First-principles data

When the (001) surface of wilkmanite (Ni3Se4) in C2/m (10.5 Å film) is calculated with DFT-r2SCAN, the work function Φ is 5.40 eV.
When the (010) surface plane of orthorhombic CuSc in Cmcm (film 4.9 angstroms in thickness) is calculated with DFT-PBEsol, the work function Φ is 3.58 eV.
We ran DFT-PBE on the (001) surface of Cu2Sb in P4/nmm (12.3 Å film) and found that its work function Φ is 4.53 eV.
When the (001) surface plane of monteponite (cadmium monoxide) (film 18.8 angstroms in thickness) is calculated with DFT (LDA) (remark: doubtful), the work function Φ is 5.20 eV.
When a (100)-oriented slab of Pt3Au2Cu (slab thickness of about 9 Å, indexed in the ordered cell, Au atoms nearest the surface replaced with In) is calculated with revPBE, the work function Φ is 4.20 eV.
When the (100) surface plane of orthorhombic MoWSi4 in Cmmm (film 6.8 angstroms in thickness) is calculated with DFT (LDA), the work function Φ is 4.49 eV.
Experimentally, the (110) surface of NiAl (Pm-3m) has a work function of 4.81 eV (CsCl structure (B2), (110) face, photoemission low-energy cutoff). We ran DFT-PBE on the (110) surface plane of B2 nickel monoaluminide (film 6.1 angstroms in thickness) and found that its work function Φ is 4.73 eV.
When the (110) surface of Li2AuGa in F-43m (8.7 Å film) is calculated with DFT-PBEsol, the work function Φ is 3.93 eV.
When an ultrathin sheet of TaSn2Se6 is calculated with DFT-PBE, the work function Φ is 5.17 eV.
Experiment gives the (001) surface of Mo (Im-3m) a work function of 4.53 eV (bcc, single crystal, (001) face). When the (001) surface of Mo in Im-3m (7.9 Å film) is calculated with DFT-r2SCAN, the work function Φ is 3.86 eV.
When a (11-20)-oriented slab of lutetium diboride (around 10 Å in thickness) is calculated with DFT-PBEsol, the work function Φ is 3.45 eV.
When the (100) surface plane of tetragonal SrAu2As2 in P4/nmm (film 9.0 angstroms in thickness) is calculated with revPBE+D3(BJ), the work function Φ is 4.06 eV.
We ran DFT-PBEsol on the (11-20) surface plane of rhombohedral MnNiTe2 in R-3m (film 5.7 angstroms in thickness) and found that its work function Φ is 4.26 eV.
Measurements on the (111) surface of Cu (Fm-3m) find a work function of 4.94 eV (fcc, single crystal, (111) face, photoemission). We ran DFT-PBEsol on the (111) surface plane of fcc copper (film 4.1 angstroms in thickness) and found that its work function Φ is 4.85 eV.
We ran PBE+D3(BJ) on the (10-10) surface plane of NiAs-type SnCu (film 14.1 angstroms in thickness) and found that its work function Φ is 4.32 eV.
We ran RPBE on the (010) surface of ZrP2 in Pnma (3.5 Å film) and found that its work function Φ is 4.16 eV.
We ran DFT (LDA) on a sheet of HfTe2 in P-3m1 (3 layers) and found that its work function Φ is 4.97 eV.
When the (100) surface of Nb2V2CN3 in Imm2 (7.2 Å film) is calculated with DFT-PBEsol, the work function Φ is 4.11 eV.
We ran DFT-PBE on the (110) surface plane of cubic AgSe in F-43m (film 8.4 angstroms in thickness) and found that its work function Φ is 5.68 eV.
When the (110) surface of PtNiSi2 in P4mm (9.2 Å film) is calculated with DFT-PBE, the work function Φ is 4.87 eV.
We ran r2SCAN+D3(BJ) on the (110) surface of rock-salt LaSe in Fm-3m (17.0 Å film) and found that its work function Φ is 2.31 eV.
We ran DFT-PBE on the (100) surface plane of tetragonal PdZnAl4 in I422 (film 9.3 angstroms in thickness) and found that its work function Φ is 4.05 eV.
When the (001) surface plane of FeB-type titanium monosilicide (film 9.9 angstroms in thickness) is calculated with DFT-PBEsol, the work function Φ is 4.13 eV.
When the (110) surface plane of orthorhombic ZrTiSi4 in F222 (film 8.5 angstroms in thickness) is calculated with DFT-PBEsol, the work function Φ is 4.04 eV.